First-principles data

CuZnAlSb2 (copper zinc aluminum antimonide) [Pmmm, no. 47] | r2SCAN | DOS at E_F: 0.379 states/eV per atom
PbCaFeTaO6 [F-43m, no. 216], under 9 GPa pressure | PBE (remark: doubtful) | a-axis length: 7.703 Å | density: 8.428 g/cm^3 | mean nearest-neighbor separation: 2.060 Å | shortest O–neighbor distance in the first coordination shell: 1.883 Å | maximum first-shell bond length around oxygen: 1.969 Å | dilatation ΔV/V: -4.395 %
Mg2Si [Fm-3m], on the lattice of Mg2Ge | PW91 (remark: without LO-TO splitting) | highest-frequency Γ mode without LO–TO splitting: 261 cm⁻¹ [observed: unstrained Mg2Si (Fm-3m): highest zone-centre phonon 267 cm⁻¹ (at 300 K)]
Ti2PdZn intermetallic [P4/mmm, no. 123], (001)-plane biaxial strain: -3%, cell clamped out of plane | PBEsol | mean nearest-neighbor separation: 2.638 Å | shortest Zn–neighbor distance in the first coordination shell: 2.631 Å | maximum first-shell bond length around zinc: 3.094 Å
TaNb2VO10 [Pm] | GLLB-SC | calculated E_g^dir: 3.239 eV
MnFe [Pm-3m], -1.5% uniaxial strain along [111] | LDA | magnetic moment per atom: 1.5 μB/atom
Bi2Se3 (bismuth selenide), ultrathin sheet, biaxially strained in plane by +1.6% | PBEsol | electron affinity (EA): 4.7 eV
KNaSe (potassium sodium selenide) [P4/nmm, no. 129] | PBEsol | density: 2.529 g/cm^3 | mean nearest-neighbor separation: 3.074 Å | a-axis length: 5.075 Å | c: 7.193 Å | mean distance between the potassium site and the 4 closest atoms: 3.238 Å
Pt3Se4Te2, sheet, +1% biaxial strain in its plane | AM05 (remark: doubtful) | work function: 4.8 eV
K2TaNbS6 (potassium tantalum niobium sulfide) [P4/m, no. 83], under 6 GPa pressure | PBE | a-axis length: 6.571 Å | c: 4.862 Å | density: 4.307 g/cm^3 | mean nearest-neighbor separation: 2.519 Å | mean distance between the potassium site and the 4 closest atoms: 3.004 Å
ilmenite NaSbO3 | SevenNet-0+D3(BJ) (machine-learned potential) | average volume per atom: 13 Å³/atom [observed: volume 12.92 Å³/atom (diffraction)]
InGaAl2P4 (indium gallium aluminum phosphide) [P3m1, no. 156], (0001) plane strained biaxially by +1.5% | GFN1-xTB (tight binding) | energy relative to the unstrained structure: 4.453 meV atom⁻¹ | average of the two in-plane principal stresses (tension taken as positive): 2.033 GPa
Ruddlesden-Popper Sr2TiO4 [I4/mmm, no. 139], uniaxially strained by +1% along [100] | PET-OMat-S (machine-learned potential) | average volume per atom: 14 Å³/atom [observed: unstrained Sr2TiO4 (I4/mmm): volume 13.58 Å³/atom (diffraction)]
AuCuSn8 intermetallic [C222, no. 21], uniaxially strained by -2% along [100] | optB88-vdW | average volume per atom: 27 Å³/atom
W5Mo2N7 (tungsten molybdenum nitride) [P-6m2, no. 187], uniaxially strained by -2% along [0001] | MS2 | calculated energy gap: 0.0 eV
3R-MoS2 [R3m], +0.75% biaxial strain in the (0001) plane | SevenNet-l3i5+D3(BJ) (machine-learned potential) | energy relative to the unstrained structure: 1.621 meV atom⁻¹ | average of the two in-plane principal stresses (tension taken as positive): 1.960 GPa